DFT results

orthorhombic NbCuNi (space group Pma2), 2:2 superlattice by SevenNet-l3i5 (machine-learned potential) => polycrystalline shear modulus in the Voigt-Reuss-Hill approximation 59.13 GPa, E_Hill 158.3 GPa, Poisson's ratio (Voigt–Reuss–Hill average) 0.339, isotropic aggregate VP 5.246 km/s, isotropic aggregate VS 2.592 km/s, Debye temperature (elastic) 363.5 K
monoclinic Sr2Ag2Bi2Se3S3 (space group Pm), 1:1 superlattice by HSE => calculated density 6.013 g/cm³, ⟨dNN⟩ 2.758 Å, lattice parameter a 8.579 Å, b lattice parameter 4.154 Å, length of lattice vector c 9.086 Å, lattice angle β of the conventional cell 103.1 °
orthorhombic TiRhCu (space group Cmcm) by r²SCAN => formation energy -0.53 eV per atom
orthorhombic In2S (indium(I) sulfide) (space group Cmcm) by GGA-PBEsol => calculated density 6.061 g/cm³, ⟨dNN⟩ 2.744 Å, lattice parameter a 3.897 Å, b lattice parameter 12.57 Å, length of lattice vector c 5.852 Å, avg. distance from S to its 6 NNs 2.811 Å [observed: In2S (phase not stated): density = 5.87 g/cm³]
trigonal AgInSeS (space group P3m1), 3:3 superlattice by GGA-PBEsol => cell volume per atom 20.4 Å³ per atom
CaF2-type nickel disilicide by LDA => Poisson's ratio (Voigt–Reuss–Hill average) 0.347, isotropic aggregate VP 6.914 km/s, isotropic aggregate VS 3.349 km/s, Debye temperature (elastic) 478.8 K
monoclinic Hf8VMo (space group P2/m), 1:1 superlattice by r²SCAN => cell volume per atom 20.8 Å³ per atom
LiNaTaNbSe6 (space group Amm2), 2 + 2 superlattice by GGA-PBEsol => me* 0.66 m_0
hcp aluminum (space group P6_3/mmc) by HISS => cell volume per atom 16.2 Å³ per atom [observed: Al (Fm-3m): volume = 16.60 Å³/atom (diffraction)]
CoPb2 (space group I4/mcm) by SevenNet-0 (machine-learned potential) => formation energy 0.21 eV per atom
W4BC (space group Pca21), 2 + 2 superlattice by MS2 => theoretical energy gap 0.00 eV
chalcopyrite MgSiSb2 by r²SCAN => me* 0.40 m_0
trigonal CV2 (space group P-3m1) by v2-sregTM (remark: doubtful: the average over energy may be far from the value at the Fermi level itself, and can even change the other way) => electronic density of states near the Fermi level (within about 0.4 eV) 0.576 states/eV per atom
monoclinic V2CoIrNi2Si6 (space group Pm), 1:1 superlattice by GGA-PBEsol => formation energy -0.50 eV per atom
orthorhombic BaSrMgZnN (space group Pmm2), 2:2 superlattice by r²SCAN => cell volume per atom 25.8 Å³ per atom
monoclinic CoIr2PdSi2Ge2 (space group Pm), 1:1 superlattice by SevenNet-l3i5 (machine-learned potential) => cell volume per atom 14.7 Å³ per atom
tetragonal MoNi3Pd4 (space group P-4m2) by PET-OMat-S (machine-learned potential) => incompressibility 187 GPa
orthorhombic YbNiPtAs2 (space group Cmme), 1:1 superlattice by MS-B86bl (remark: doubtful) => electronic density of states near the Fermi level (within about 0.4 eV) 0.461 states/eV per atom
CsNaZn2AsP (space group P4mm), 1 + 1 superlattice by r2SCAN0 => theoretical energy gap 1.84 eV
hexagonal Mn2Co2SiGe (space group P-6m2), 1:1 superlattice by GGA-PBEsol => cell volume per atom 11.3 Å³ per atom
orthorhombic Ir2SnGe (space group Pmma), 1:1 superlattice by GGA-PBEsol => theoretical energy gap 0.00 eV
tetragonal BeHgGe2As4 (space group I-4) by r²SCAN => cell volume per atom 22.5 Å³ per atom
tetragonal W2Ag2CuAl3 (space group P4mm) by EAM (force field) => incompressibility 124 GPa
Mn2Ga2Se5, two-dimensional crystal by BEEF-vdW (remark: not the ground state; doubtful: it includes the strain energy of another functional's geometry) => formation energy -0.51 eV per atom
Z-phase NbCrN by GGA-PBEsol => cell volume per atom 10.9 Å³ per atom [observed: volume = 11.36 Å³/atom (diffraction)]
tetragonal Pt2Ni (space group I4/mmm) by r²SCAN => cell volume per atom 13.9 Å³ per atom
trigonal AlGaN2 (space group P3m1), 2:2 superlattice by r²SCAN => isotropic aggregate VS 5.080 km/s, Debye temperature (elastic) 757.1 K
Mo2NiPt (space group Pmm2), 1 + 1 superlattice by HSE => theoretical energy gap 0.00 eV
hexagonal MnCdSe2 (space group P-6m2), 2:2 superlattice by GGA-PBEsol (remark: not the ground state) => formation energy -0.34 eV per atom
ZrS (space group P63/mmc) by GFN1-xTB (tight binding) => theoretical energy gap 0.00 eV [observed: ZrS (NaCl type, Fm-3m): band gap = 0 eV (a metal, no gap)]
rhombohedral Pt2CoNi2Al3 (space group R3m) by GGA-PBEsol => electronic density of states near the Fermi level (within about 0.4 eV) 0.880 states/eV per atom, spin polarization near EF -42.70 %, maximum local spin moment 1.357 μB
tetragonal BiSbO4 (bismuth antimonate) (space group I4_1/a) by DD-RSH-CAM => theoretical energy gap 4.32 eV